Pb2TeO5 (C2/c): calculated and measured properties

Volume
- measured: 14.66 Å³/atom (diffraction)
- calculated, PBE: 15.52 Å³/atom
- calculated, SevenNet-0 (machine-learned potential): 15.48 Å³/atom
- calculated, MACE-MPA-0 (machine-learned potential): 15.65 Å³/atom
- calculated, HSE06: 14.95 Å³/atom
- calculated, r²SCAN+rVV10: 14.56 Å³/atom
- calculated, HSE06+D3: 14.34 Å³/atom
- calculated, r2SCAN: 14.84 Å³/atom
- calculated, PBEsol: 14.7 Å³/atom

Density
- measured: 8.806 g/cm³ (ottoite, calculated from X-ray cell)
- calculated, r²SCAN+rVV10: 8.87 g/cm³
- calculated, PBE: 8.32 g/cm³
- calculated, PBEsol: 8.783 g/cm³
- calculated, r2SCAN: 8.7 g/cm³
- calculated, HSE06: 8.63 g/cm³
- calculated, HSE06+D3: 9 g/cm³